When germania (space group C2/m) is calculated with HSE06, the mean atomic volume is 9.7 A^3/atom. When GeO2 (P42/mnm) is measured, the volume is 9.22 Å³/atom (diffraction).
We ran r2SCAN on Al2TeSSe (space group Cc) (remark: without LO-TO splitting) and found that its highest optical phonon frequency at Γ is 465 1/cm.